First-principles data

[PBE+D3] AlB₂P₃ (space group No. 156), (112̄0) surface, thickness t = 6.8 Å: conduction band minimum below the vacuum level = 4.69 eV
[RPBE] Sc2InN3 (space group P-3m1), (10-10) surface, 11.1 Å film: conduction band minimum below the vacuum level = 2.86 eV
[DFT (r2SCAN)] PbSi9 (space group R3m), (11-20) surface, 5.9 Å film: conduction band minimum below the vacuum level = 3.92 eV
[DFT (PBE)] GaBa₃N₃, (0001) slab, ~8 Å thick, indexed on the ordered crystal's axes, outermost Ga replaced by In: conduction band minimum below the vacuum level = 2.41 eV
[DFT-LDA] Janus PtSSe, 2D sheet, N = 2 layers (remark: doubtful): conduction band minimum below the vacuum level = 5.53 eV
[PBE0@PBE] ordered Cd₀.₅Zn₀.₅ClBr (space group No. 8), 2D sheet, 1L: conduction band minimum below the vacuum level = 2.91 eV
[DFT-LDA] BiSbSe₂Te (space group No. 160), 2D sheet, N = 2 layers (remark: doubtful): conduction band minimum below the vacuum level = 4.67 eV
[r2SCAN+rVV10] Bi₂Te₃ (space group No. 166), 2D sheet, N = 2 layers: conduction band minimum below the vacuum level = 4.37 eV [experiment: Bi2Te3 (R-3m): electron affinity 5.2 eV]
[r2SCAN+D3(BJ)] SnSiS2Se2 (space group Pm), sheet, 2 layers (remark: doubtful): conduction band minimum below the vacuum level = 5.43 eV
[DFT (PBE)] ordered Ga₀.₆Al₀.₄P₀.₈As₀.₂ (space group No. 8), (010) surface, thickness t = 3.9 Å: conduction band minimum below the vacuum level = 3.61 eV
[PBE+D3(BJ)] BaSnF4 (space group P4/nmm), sheet, 1 layer: conduction band minimum below the vacuum level = 1.41 eV
[PBE+D3(BJ)] InS (space group No. 194), 2D sheet, N = 4 layers: conduction band minimum below the vacuum level = 4.81 eV
[DFT (r2SCAN)] 2H-WS2 (space group P63/mmc), sheet, 5 layers: conduction band minimum below the vacuum level = 4.10 eV [experiment: WS2 (R3m): electron affinity 3.62 eV (film, 1 layer, inverse photoemission with UPS)]
[HSE06@PBE] SnSe₂ (space group No. 122), (110) surface, thickness t = 10.2 Å: conduction band minimum below the vacuum level = 4.54 eV [experiment: SnSe2 (P-3m1): electron affinity 5.18 eV (n-type)]
[revPBE] ordered Ga₀.₅Al₀.₅N (space group No. 156), (112̄0) surface, thickness t = 9.4 Å: conduction band minimum below the vacuum level = 3.13 eV
[DFT (r2SCAN)] skippenite (Bi₂Se₂Te) (space group No. 166), 2D sheet, N = 2 layers: conduction band minimum below the vacuum level = 4.73 eV
[DFT (PBEsol)] Ga₃Te₂Se, neutral vacancy on the Ga sublattice (V_Ga) (site 6 of 6) in a sheet, 36-atom simulation cell (remark: doubtful): conduction band minimum below the vacuum level = 5.08 eV
[HSE06@PBE] BiSb₃Te₅Se, 2D sheet (remark: doubtful): conduction band minimum below the vacuum level = 4.04 eV
[DFT (r2SCAN)] ordered In₀.₈Al₀.₂As (space group No. 119), (100) surface, thickness t = 8.5 Å: conduction band minimum below the vacuum level = 3.89 eV
[HSE06@PBE] Al2PSb (space group P3m1), (11-20) surface, 8.2 Å film: conduction band minimum below the vacuum level = 3.59 eV
[DFT (PBEsol)] Sn₃HfSe₈, 2D sheet: conduction band minimum below the vacuum level = 5.73 eV
[DFT (PBEsol)] PbCdSSe (space group No. 160), (112̄0) surface, thickness t = 8.1 Å: conduction band minimum below the vacuum level = 3.68 eV
[DFT (r2SCAN)] MgCdS2 (space group P3m1), (11-20) surface, 8.2 Å film: conduction band minimum below the vacuum level = 3.69 eV
[optB88-vdW] BaHfSbBi (space group No. 160), (112̄0) surface, thickness t = 4.4 Å: conduction band minimum below the vacuum level = 3.41 eV